HSE06 run on monoclinic RbGdSeS (P2/m) finished: speed of sound (shear waves, polycrystal) = 2.246 km s⁻¹, elastic Debye temperature θD = 238.9 K
PBEsol run on orthorhombic Mo3Pt5 (Pbam) finished: speed of sound (shear waves, polycrystal) = 2.760 km s⁻¹, elastic Debye temperature θD = 372.5 K
PET-OMat-S+D3(BJ) (machine-learned potential) run on Be2Si2P3As (Pm), P1 order with 50% unlike pairs finished: speed of sound (shear waves, polycrystal) = 4.529 km s⁻¹, elastic Debye temperature θD = 583.2 K
PBEsol run on monoclinic Mg4CdHgS6 (P2/m) finished: speed of sound (shear waves, polycrystal) = 2.684 km s⁻¹, elastic Debye temperature θD = 339.0 K
HSE12s run on rhombohedral SrIn (R-3m), CuPt-type input structure finished: speed of sound (shear waves, polycrystal) = 1.364 km s⁻¹, elastic Debye temperature θD = 136.6 K
MACE-MPA-0 (machine-learned potential) run on orthorhombic La3Ag2NiGa2Sn (Imm2) finished: speed of sound (shear waves, polycrystal) = 1.833 km s⁻¹, elastic Debye temperature θD = 213.0 K
r2SCAN run on Sc2Ag2Cu2InSn (P-4m2) (remark: doubtful) finished: speed of sound (shear waves, polycrystal) = 2.094 km s⁻¹, elastic Debye temperature θD = 268.8 K
PET-OMAD-S (machine-learned potential) run on Rb2ZnGeSe4 (P42/mcm) finished: speed of sound (shear waves, polycrystal) = 1.544 km s⁻¹, elastic Debye temperature θD = 173.1 K
PET-OMAD-S (machine-learned potential) run on orthorhombic W2IrRh3Al2 (Cmmm) finished: speed of sound (shear waves, polycrystal) = 3.126 km s⁻¹, elastic Debye temperature θD = 431.1 K
rVV10 run on triclinic C5H9Br4Hg2NO2 (P1) (remark: doubtful: the cell isn't fully relaxed) finished: speed of sound (shear waves, polycrystal) = 1.186 km s⁻¹, elastic Debye temperature θD = 161.8 K
r2SCAN run on Ge2TiSiO8 (Pmmm) finished: speed of sound (shear waves, polycrystal) = 5.358 km s⁻¹, elastic Debye temperature θD = 844.2 K
r2SCAN run on rhombohedral CrNiCo4Al2 (R-3m) finished: speed of sound (shear waves, polycrystal) = 3.664 km s⁻¹, elastic Debye temperature θD = 543.2 K
MACE-MPA-0 (machine-learned potential) run on orthorhombic In4BiAs2Sb (C222), C222-ordered finished: speed of sound (shear waves, polycrystal) = 1.626 km s⁻¹, elastic Debye temperature θD = 168.0 K
PET-MAD-S 1.6 (machine-learned potential) run on orthorhombic BeZn3TeS3 (Ima2) finished: speed of sound (shear waves, polycrystal) = 2.857 km s⁻¹, elastic Debye temperature θD = 347.4 K
PBEsol run on orthorhombic Rb2Ag2HfS4 (C222) finished: speed of sound (shear waves, polycrystal) = 1.651 km s⁻¹, elastic Debye temperature θD = 184.2 K
PBEsol run on trigonal CrVMoN3 (P3m1) (remark: doubtful) finished: speed of sound (shear waves, polycrystal) = 4.368 km s⁻¹, elastic Debye temperature θD = 700.7 K
PBEsol run on hexagonal ZrPdSi (P6_3mc) finished: speed of sound (shear waves, polycrystal) = 3.161 km s⁻¹, elastic Debye temperature θD = 411.4 K
PBEsol run on tetragonal PdNi12Ag3 (P4/mmm) finished: speed of sound (shear waves, polycrystal) = 2.894 km s⁻¹, elastic Debye temperature θD = 423.3 K
r2SCAN run on tetragonal LaCr2SiGeC (P4mm) finished: speed of sound (shear waves, polycrystal) = 3.869 km s⁻¹, elastic Debye temperature θD = 511.7 K
PBEsol run on tetragonal FeBiO4 (I4_1/a) finished: speed of sound (shear waves, polycrystal) = 2.173 km s⁻¹, elastic Debye temperature θD = 315.8 K
r2SCAN run on tetragonal NbFe2Ni5 (I4/mmm) finished: speed of sound (shear waves, polycrystal) = 3.042 km s⁻¹, elastic Debye temperature θD = 446.9 K
PBEsol run on tetragonal Co4Cu3 (I4/mmm), same cell size and shape as Co4Pt3 finished: speed of sound (shear waves, polycrystal) = 2.465 km s⁻¹, elastic Debye temperature θD = 350.4 K
PBEsol run on La2Rh4FeBi3 (P-4m2) (remark: not the ground state) finished: speed of sound (shear waves, polycrystal) = 1.721 km s⁻¹, elastic Debye temperature θD = 208.2 K
PBEsol run on monoclinic niobium dioxide (NbO2) (C2/m) finished: speed of sound (shear waves, polycrystal) = 2.993 km s⁻¹, elastic Debye temperature θD = 424.3 K [lab value: NbO2 (I41/a): Debye temperature 591 K (single crystal, 295 K, from elastic constants, ultrasonic pulse transit times); NbO2 (tetragonal, I41/a): transverse speed of sound 4.041 km/s (296 K, Hill average from single-crystal constants, ultrasonic pulse)]
HSE06 run on InAl4Sb2As3 (I-4m2) finished: speed of sound (shear waves, polycrystal) = 2.890 km s⁻¹, elastic Debye temperature θD = 320.9 K
SevenNet-l3i5 (machine-learned potential) run on BaIrAlO6 (P-31m) finished: speed of sound (shear waves, polycrystal) = 2.281 km s⁻¹, elastic Debye temperature θD = 309.9 K
EAM (force field) run on tetragonal Co2AgCu (I-4m2) finished: speed of sound (shear waves, polycrystal) = 2.050 km s⁻¹, elastic Debye temperature θD = 291.9 K
PBEsol run on cubic Ca3ZnO (Pm-3m) (remark: doubtful) finished: speed of sound (shear waves, polycrystal) = 3.340 km s⁻¹, elastic Debye temperature θD = 395.0 K
HSE06 run on orthorhombic YCu (Cmcm), same cell size and shape as YAu finished: speed of sound (shear waves, polycrystal) = 1.688 km s⁻¹, elastic Debye temperature θD = 195.9 K [lab value: unstrained YCu (Pnma): Debye temperature 260 K (calorimetric, calorimetry 2-80 K)]
PBEsol run on hcp yttrium (P6_3/mmc) finished: speed of sound (shear waves, polycrystal) = 2.399 km s⁻¹, elastic Debye temperature θD = 251.2 K [lab value: transverse speed of sound 2420 m/s (α), Debye temperature 268 K (0 K, calorimetric)]
PBEsol run on orthorhombic CaH2F4 (Fddd) finished: speed of sound (shear waves, polycrystal) = 3.029 km s⁻¹, elastic Debye temperature θD = 460.4 K
Stillinger-Weber (force field) run on triclinic Hg4SSeTe2 (P1) finished: speed of sound (shear waves, polycrystal) = 1.433 km s⁻¹, elastic Debye temperature θD = 154.5 K